First-principles data

Calculations on B1 NaH with r2SCAN0 yield a ΔE_f of -0.30 eV/atom. When it is measured, the formation enthalpy is -13.7 kcal/mol (rock-salt, 298 K).
Calculations on defect stannite In2HgTe4 with r2SCAN+rVV10, corrected for spin-orbit coupling yield a ΔE_f of -0.38 eV/atom.
With PBEsol, we obtain for cubic Laves phase Pt2Tm a ΔE_f of -1.12 eV/atom.
With B3LYP, we obtain for tetragonal CeC2 a ΔE_f of -0.35 eV/atom. As measured, it has a formation enthalpy of -97.1 kJ/mol (tetragonal, 298 K).
With SCAN, we obtain for perovskite KCuF3 (I4/mcm) a ΔE_f of -2.43 eV/atom.
With r2SCAN+D4, we obtain for rock-salt PbSe a ΔE_f of -0.68 eV/atom. When it is measured, the formation enthalpy is -100 kJ/mol (cubic, 298 K).
Calculations on GaV4S8 (F-43m) with HSE06+D3 yield a ΔE_f of -1.20 eV/atom.
Calculations on Fe3Y (R-3m) with r2SCAN yield a ΔE_f of 0.01 eV/atom.
With RPA, we obtain for MnP-type PdGe (r2SCAN-optimized structure) a ΔE_f of -0.43 eV/atom.
With RPBE, we obtain for CsSCN (Pnma) (remark: it relaxed far from the starting structure) a ΔE_f of -0.46 eV/atom. Experimentally, CsSCN (Pnma) has a formation enthalpy of -50 kcal/mol (298 K, thiocyanate).
Calculations on FeB-type ZrSi with BLYP yield a ΔE_f of -0.72 eV/atom. Experiment gives it a formation enthalpy of -37 kcal/mol, or -0.802 eV/atom (FeB type, 298 K).
Calculations on rock-salt KCl (Fm-3m) with r2SCAN yield a ΔE_f of -2.23 eV/atom. In the lab, it shows a formation enthalpy of -436.5 kJ/mol, or -2.262 eV/atom (298 K).
Calculations on pseudowollastonite-type SrSiO3 with B3LYP yield a ΔE_f of -3.28 eV/atom. When it is measured, the formation enthalpy is -1633.9 kJ/mol, or -3.3868 eV/atom (298 K).
With r2SCAN+rVV10, we obtain for bowieite (Rh2S3) a ΔE_f of -0.65 eV/atom. Experimentally, Rh2S3 (Pbcn) has a formation enthalpy of -0.54406 eV/atom (298 K).
With B3LYP, we obtain for NbI5 (P-1) (remark: it relaxed far from the starting structure) a ΔE_f of -0.57 eV/atom. Measurements on NbI5 (phase not stated) find a formation enthalpy of -268.6 kJ/mol (298 K).
Calculations on perovskite ZnKF3 with rev-vdW-DF2 yield a ΔE_f of -2.67 eV/atom.
Calculations on RbBO2 (R-3c) with vdW-DF2 yield a ΔE_f of -2.52 eV/atom. As measured, it has a formation enthalpy of -971 kJ/mol (298 K).
With LDA, we obtain for monoclinic CuO (C2/c) a ΔE_f of -0.80 eV/atom. Experiment gives it a formation enthalpy of -157.3 kJ/mol (monoclinic).
Calculations on GaTi2 (P6_3/mmc) with RPBE yield a ΔE_f of -0.38 eV/atom. Measurements on GaTi2 (P63/mmc) find a formation enthalpy of -117 kJ/mol (give or take 0.015, by high-temperature direct synthesis calorimetry).
Calculations on rhombohedral B4C (R-3m) with vdW-DF3-opt2 yield a ΔE_f of -0.04 eV/atom. Measurements on it find a formation enthalpy of -71 kJ/mol (298 K).
With HSE06+D3, we obtain for perovskite CoKF3 a ΔE_f of -2.74 eV/atom.
With r2SCAN+D4, we obtain for eskolaite (Cr2O3) a ΔE_f of -2.51 eV/atom. When it is measured, the formation enthalpy is -1139.7 kJ/mol (298 K).
Calculations on orthorhombic InLaO3 (Pnma) with revPBE+D3 yield a ΔE_f of -2.51 eV/atom.
With LAK, we obtain for Tl2CdSnSe4 (I-42m) a ΔE_f of -0.60 eV/atom.
With PBE+D3, we obtain for ReB4 (P6_3/mmc) a ΔE_f of -0.22 eV/atom.
With vdW-DF-cx, we obtain for c-Zr3N4 (I-43d) a ΔE_f of -1.76 eV/atom.
With r2SCAN, corrected for spin-orbit coupling, we obtain for HgGdCsSe3 (Cmcm) a ΔE_f of -1.45 eV/atom.
Calculations on BaB6 (Pm-3m) with BLYP yield a ΔE_f of -0.46 eV/atom. In the lab, it shows a formation enthalpy of -79.6 kcal/mol (298 K).
With optB88-vdW, we obtain for Ni2TiAl (Fm-3m) a ΔE_f of -0.64 eV/atom.
With vdW-DF2, we obtain for chalcopyrite ZnGeP2 (I-42d) a ΔE_f of -0.24 eV/atom. When it is measured, the formation enthalpy is -96.7 kJ/mol, or -0.251 eV/atom.
Calculations on rock-salt MgS (Fm-3m) with PBE0 yield a ΔE_f of -1.60 eV/atom. As measured, it has a formation enthalpy of -346 kJ/mol (298.15 K).
Calculations on B27 TiSi with LAK yield a ΔE_f of -0.72 eV/atom. As measured, TiSi (Pnma) has a formation enthalpy of -39.2 kcal/mol (orthorhombic).